Tl13Sb5O2 [P-1] by r2SCAN+rVV10 → volume 29 Å³ per atom
pyrochlore Bi2Ti2O7 by r2SCAN → shear modulus 81 GPa, Young's modulus 213 GPa
GaS [P-3c1] by rev-vdW-DF2 → net magnetic moment 0.0 μB per atom
La2MnHfO6 (010) [P21/c] by r2SCAN (remark: on (010), next to La, Mn and O) → energy of H2's fragments side by side in r2SCAN -0.32 eV
Ga2Se3 [P61] by r2SCAN → volume 25 Å³ per atom [measured: Ga2Se3 (Cc): volume = 24.56 Å³/atom (diffraction)]
MgBe10C4N2 [R-3m] by r2SCANh → volume 7 Å³ per atom
Ag [Immm] by r2SCAN+rVV10 → formation energy 0.1 eV per atom
CaLa5Si12ON21 [P1], site: La1 by PBEsol, at the ground state's structure → estimated depth of Ce³⁺'s 5d level below the conduction band 0.85 eV
Ti6InGa (20-21) [P-6m2] by PBEsol → surface energy 2.0 J/m²
Nb4O9(O2) [P1] by r2SCAN → energy above competing phases 116 meV/atom
Ba3BiO5 [P-1] by HSE06 → theoretical least direct gap 1.57 eV, theoretical band gap with spin-orbit coupling 1.50 eV
Sc4Ir3Hg2 (0001) [R-3m] by r2SCAN (remark: on (0001), nearest to Hg and Ir) → energy of H2's fragments side by side in r2SCAN -0.58 eV
Cs7SiAs7S15 [P1] by HSE06 → theoretical least direct gap 2.77 eV
CdIn2SnP4 [I-42m] by r2SCAN+rVV10 → formation energy -0.3 eV per atom
GdIn31O48 [P2] by r2SCAN → density 7.06 g/cm³, energy above competing phases 6 meV/atom, cohesive energy 4.59 eV/atom
BiCu23GaAs6PS32 [Cm] by r2SCANh → formation energy -0.3 eV per atom
KRh2Sb2 [P4/nmm] by r2SCAN+rVV10 → volume 22 Å³ per atom
W3SbSe5 [Cm] by r2SCAN+rVV10, with faces that a learned potential relaxed and DFT didn't → formation energy of a 5 nm particle, from slabs that a learned potential relaxed and DFT didn't -0.267 eV per atom
Ag2MgO4 [I41/a] by HSE06 → theoretical band gap 2.4 eV
Zn15Hf16OsO48 [P1] by r2SCAN → density 8.62 g/cm³, energy above competing phases 98 meV/atom, cohesive energy 6.17 eV/atom
NiCo3As4Te4 [R3] by r2SCAN → formation energy -0.2 eV per atom
K2WO4 [C2/m] by r2SCAN → shear modulus 10 GPa, Young's modulus 27 GPa
CsCu3O4 [P4/mmm] by r2SCAN+U+rVV10 → formation energy -0.9 eV per atom
Sr3SiO5 [Pa-3] by PBEsol → formation energy -3.0 eV per atom
PdBi [P63/mmc] by r2SCAN → formation energy -0.3 eV per atom
SrLa3Ta2V2O12 [P1] by r2SCAN → net magnetic moment 0.0 μB per atom
Ag2Hg4Cd2In2TeS9 [C2] by a fit to the RPA's screening (on r2SCAN's bands) → inverse range of the screening 1.19 Å⁻¹
D019 Co3Pt (10-10) [P63/mmc] by r2SCAN → work function 5.0 eV
Sr3LuScO6 [C2] by r2SCAN → bulk modulus 100 GPa
CoGa3(BO3)4 [P-1] by r2SCAN → formation energy -2.2 eV per atom
BaNb3O6 [R32] by r2SCAN → formation energy -2.9 eV per atom
Th3PaC4 [C2/m] by r2SCAN+rVV10 → formation energy -0.5 eV per atom